TiTaMoIr [F-43m]; DFT-HSE06; volume 15.5 Å³ per atom
C4H5N3O5 [P-1]; r²SCAN+D3(BJ); volume 9.4 Å³ per atom [measured: volume 9.84 Å³/atom (170 K, diffraction)]
HfZr2TiO8 [I4/mmm]; DFT-PBEsol; volume 10.4 Å³ per atom
Ba3O [Cmme]; DFT-HSE06; volume 56.1 Å³ per atom
FeRh2In [Pm-3m]; PET-OMat-S (machine-learned potential); volume 15.3 Å³ per atom
FeI3 [P-31m]; BEEF-vdW; volume 39.7 Å³ per atom
Li2HAsS4 [P1]; MACE-MPA-0 (machine-learned potential); volume 20.8 Å³ per atom
C11H12FIN4O3 [P1], at 0.5 gigapascals; r²SCAN+D3(BJ); volume 9.5 Å³ per atom [measured: C11H12FIN4O3 (P1) at ambient pressure: volume 10.30 Å³/atom (293 K, diffraction)]
MgTi3Ir2NiIn2 [Amm2]; HSE12s; volume 16.1 Å³ per atom
Pb2CdSnS4 [P4mm], +0.5% biaxial strain in the (001) plane; DFT-r2SCAN; volume 25.1 Å³ per atom
Ga3B3P2Sb4 [Cm]; DFT-PBEsol; volume 19.9 Å³ per atom
Rh6AgAuZn4 [I4/mmm]; PET-OMat-S (machine-learned potential); volume 14.6 Å³ per atom